DFT results

tetragonal Cu2CrSiSe4 (I-42m); PET-OMat-S (machine-learned potential); elastic stiffness c44: 30.01 GPa; Poisson's ratio from the Hill-averaged bulk and shear moduli: 0.361; longitudinal sound velocity v_l (polycrystalline): 4.142 km/s; isotropic aggregate V_S: 1.934 km/s; elastic-constant Debye temperature T_D: 231.6 K
orthorhombic cesium gold manganese telluride CsAuMnTe2 (Cmme), spins 120° spiral; DFT (PBEsol); largest on-site spin moment: 4.033 μ_B; energy relative to the ferromagnetically initialized state: -210.9 meV per Mn atom
PdNi3 (I4/mmm); DFT (PBEsol); K_0: 219 GPa
V3IrN (Pm-3m), on the lattice of Fe3IrN; r²SCAN-L; electronic density of states near the Fermi level (within about 0.2 eV): 0.704 states/eV per atom
MoSe2 (C2/m), at 0.5 GPa; rVV10; calculated energy band gap: 0.00 eV; vs expt.: MoSe2 (P63/mmc): band gap 1.1 eV (n-type)
CdZrF6 (P-31c); SevenNet-l3i5 (machine-learned potential); elastic stiffness c44: 27.75 GPa; Poisson's ratio from the Hill-averaged bulk and shear moduli: 0.067; longitudinal sound velocity v_l (polycrystalline): 3.092 km/s; isotropic aggregate V_S: 2.107 km/s; elastic-constant Debye temperature T_D: 262.5 K
monoclinic cobalt platinum bromide CoPtBr6 (C2/m), spins alternating (001) planes; rVV10; net magnetization: 0.00 μB per atom
tetragonal intermetallic Sc4ZrAg (P4/mmm); MACE-MPA-0 (machine-learned potential) (remark: without LO-TO splitting); ω_max(Γ): 166 cm⁻¹
Cu2SnS3 (Immm); DFT (PBEsol); formation enthalpy: -0.25 eV/atom; vs expt.: Cu2SnS3 (Cc): formation enthalpy -264 kJ/mol (from its formation enthalpy from sulphides)
tetragonal intermetallic Sc2CoGa (P4/mmm); DFT (PBEsol); lowest Γ-point phonon frequency excluding acoustic modes (imaginary reported as negative): 130.9 cm⁻¹
Rb2MnF6 (P63mc), spins ferromagnetic; mTASK; largest on-site spin moment: 3.035 μ_B
orthorhombic CrFCl2 (Immm), +2% biaxial strain in the (001) plane, other dimensions held; SCAN; net magnetization: 0.75 μB per atom
tetragonal tungsten ruthenium iridium silicide WRu3IrSi5 (P4mm); DFT (PBEsol); electronic density of states near the Fermi level (within about 0.2 eV): 0.447 states/eV per atom
tetragonal intermetallic CaPtPd2 (P4/mmm); PET-OMat-S (machine-learned potential); elastic stiffness c44: 56.92 GPa; Poisson's ratio from the Hill-averaged bulk and shear moduli: 0.342; longitudinal sound velocity v_l (polycrystalline): 3.842 km/s; isotropic aggregate V_S: 1.883 km/s; elastic-constant Debye temperature T_D: 242.3 K
perovskite cadmium titanium oxide (Pnma), -0.8% uniaxial strain along [001]; DFT (r2SCAN); longest Ti–X distance (X = first-shell neighbor): 1.978 Å; average transverse strain: 0.244 %
orthorhombic BaSrAu3Al4As (Pmm2); r²SCAN+SOC; atomic volume: 21.9 Å³ per atom